First-principles data

With GGA-PBE, we obtain for a 2D slab of 6R-TaS₂ (#160) (1-layer) a work function φ of 5.90 eV. As measured, TaS2 (P63/mmc) has a work function of 5.6 eV.